{"compound": "Hf1 Lu3 Pt4 Sn4", "space_group": "P-62m", "method": "r2SCAN meta-GGA", "mean atomic volume [Å3/atom]": 20.6}
{"compound": "In3 Li3 Pt2", "space_group": "P-4m2", "method": "r2SCAN meta-GGA", "mean atomic volume [Å3/atom]": 16.8}
{"compound": "O6 Sr3 W1", "space_group": "P4_3", "method": "r²SCAN+U", "mean atomic volume [Å3/atom]": 14.5}
{"compound": "C5 Li1 N13 Na8 Sr1", "space_group": "P4/mmm", "method": "r2SCAN meta-GGA", "mean atomic volume [Å3/atom]": 13.8}
{"compound": "F1 N1 Ti1", "space_group": "P4/nmm", "method": "r²SCAN+rVV10", "mean atomic volume [Å3/atom]": 11.4}
{"compound": "V3Mn15Fe3Si7", "space_group": "R3", "method": "r2SCAN meta-GGA", "mean atomic volume [Å3/atom]": 11.1}
{"compound": "Ag1 B1 S2", "space_group": "I-42d", "method": "r2SCAN meta-GGA", "mean atomic volume [Å3/atom]": 16.1}
{"compound": "O4 Ta1 Ti1", "space_group": "I4_1md", "method": "r²SCAN+U", "mean atomic volume [Å3/atom]": 11.4}
{"compound": "Ge1 Pb1 Te2", "space_group": "R3m", "method": "r2SCAN meta-GGA", "mean atomic volume [Å3/atom]": 31.3}
{"compound": "ScAlO3", "space_group": "R3c", "method": "r2SCAN meta-GGA", "mean atomic volume [Å3/atom]": 9.8, "experimental value": "ScAlO3 (Pnma): volume = 9.30 Å³/atom (293 K, diffraction)"}
{"compound": "Br4 C3 Y4", "space_group": "P-1", "method": "r²SCAN+D4", "mean atomic volume [Å3/atom]": 23.4}
{"compound": "In3 Mg1 Na2 Te6", "space_group": "R-3m", "method": "r²SCAN+rVV10", "mean atomic volume [Å3/atom]": 29.3}